- hexagonal AlWTi (space group P6<sub>3</sub>/mmc): SCAN+rVV10 computed band gap 0.0 eV
- MgY2Ag (space group P4/mmm): HISS lowest optical phonon at the zone centre (negative if imaginary) 90.18 cm⁻¹
- rhombohedral ordered Ga<sub>0.25</sub>Al<sub>0.75</sub>As<sub>0.25</sub>Sb<sub>0.75</sub> (space group R3m): PBEsol volume 27 Å³ per atom
- tetragonal GaNi<sub>5</sub>As (space group P4/mmm): PBEsol+DMFT largest lasting moment of a d shell in the paramagnet 0.049 μB, largest instantaneous moment of a d shell 1.000 μB, mass enhancement of the quasiparticles 1.366
- orthorhombic ordered GdNiSi<sub>2.5</sub>Ge<sub>0.5</sub> (space group Amm2): HSE06 density of states within about 0.2 eV of the Fermi level 0.223 states/eV per atom, spin polarisation near the Fermi level 8.25 %, largest spin moment on one atom 7.097 μB
- hexagonal InNi<sub>6</sub>Sb (space group P-6m2): r2SCAN formation energy -0.1 eV per atom
- triclinic InSr<sub>2</sub>NaI<sub>2</sub>Br<sub>4</sub> (space group P1): PBEsol formation energy -1.7 eV per atom
- tetragonal Ga<sub>2</sub>CdGeAs<sub>4</sub> (space group I-42m): PBE0-1/3 computed band gap 2.0 eV
- hexagonal BiBaLi (space group P6<sub>3</sub>/mmc): evGW0@r²SCAN computed band gap 1.2 eV
- Zr3FeRh2 (space group P4/mmm): r2SCAN formation energy -0.6 eV per atom
- orthorhombic Pt<sub>2</sub>MnMg (space group Pmmm), under uniaxial strain of +2.25% in the [110] direction: r2SCAN (remark: doubtful) energy relative to the unstrained cell 3.208 meV/atom
- BeZn5Se6 (space group P3m1): PBE0 computed band gap 3.4 eV
- hexagonal TiBe<sub>5</sub> (space group P6/mmm): rMS-RPBEl density of states within about 0.2 eV of the Fermi level 0.316 states/eV per atom
- cubic SnRhV (space group F-43m): HSE06 volume 18 Å³ per atom
- tetragonal Al<sub>3</sub>IrRu<sub>4</sub>Ti<sub>2</sub> (space group P4mm): r²SCAN+rVV10 volume 14 Å³ per atom
- Cd3Pd (space group I4/mmm): BLYP density of states within about 0.2 eV of the Fermi level 0.306 states/eV per atom, mean Fermi velocity 10.41 10⁵ m/s
- hexagonal La2O3 (space group P-3m1): DD-r²SCANH computed band gap 6.0 eV [measured: band gap = 5.5 eV (optical edge)]
- MgZnSi2O6 (space group I222): HSE06 computed band gap 5.9 eV
- trigonal ScLiSSe (space group P3m1): LDA hole mass (harmonic mean over directions) 0.387 m_e
- cubic PbTiCa<sub>2</sub>O<sub>6</sub> (space group Fm-3m): r2SCAN (remark: without LO-TO splitting) highest zone-center phonon frequency 853 cm⁻¹
- B20 AlPd: HSE06 (remark: without LO-TO splitting) highest zone-center phonon frequency 337 cm⁻¹
- orthorhombic ordered Cs<sub>0.75</sub>Rb<sub>0.25</sub>Sr<sub>0.5</sub>Ca<sub>0.5</sub>As (space group Fmm2): r2SCAN static dielectric constant 13
- rhombohedral Sn<sub>3</sub>Mg<sub>5</sub>Se<sub>8</sub> (space group R-3m): r2SCAN density 4.930 g/cm³, mean distance to the nearest neighbour 2.807 Å, lattice constant a 8.064 Å, lattice constant c 19.91 Å, mean distance from the Mg site to its 6 nearest neighbours 2.797 Å
- trigonal ZnCaFr<sub>2</sub>I<sub>6</sub> (space group P-3m1): HSE06 computed smallest direct gap 3.133 eV
- orthorhombic CuP (space group Cmcm), lattice fixed to that of RuP: PBEsol (remark: doubtful) mean Fermi velocity 6.922 10⁵ m/s
- trigonal MoHfS<sub>3</sub>Te (space group P3m1): r²SCAN+D3(BJ) density 6.484 g/cm³, mean distance to the nearest neighbour 2.533 Å, mean distance from the Hf site to its 3 nearest neighbours 2.467 Å
- hexagonal CsBC (space group P-6m2): PBEsol density of states within about 0.2 eV of the Fermi level 0.085 states/eV per atom, shear modulus (Hill average) 84.27 GPa, Young's modulus (Hill average) 202.1 GPa, elastic constant C11 347.9 GPa, elastic constant C13 -5.65 GPa, elastic constant C33 208.5 GPa
- hexagonal close-packed titanium, under uniaxial strain of -1% in the [11-20] direction: AM05 lowest optical phonon at the zone centre (negative if imaginary) 125.7 cm⁻¹
- tetragonal iridium (space group I4/mmm): HISS volume 14 Å³ per atom [measured: Ir (Fm-3m): volume = 14.15 Å³/atom (diffraction)]
- tetragonal ordered MgSn<sub>0.5</sub>Ge<sub>0.5</sub>As<sub>2</sub> (space group I-4): r2SCAN volume 26 Å³ per atom
- triclinic Sn<sub>4</sub>S<sub>7</sub>O (space group P1): r2SCAN lowest optical phonon at the zone centre (negative if imaginary) 35.30 cm⁻¹, mean electronic relative permittivity 5.040, long-wavelength refractive index (mean over directions) 2.245
- rhombohedral Ga<sub>3</sub>GdO<sub>6</sub> (space group R3), under uniaxial strain of +1.2% in the [0001] direction: RS-DDH net magnetic moment 0.7 μB per atom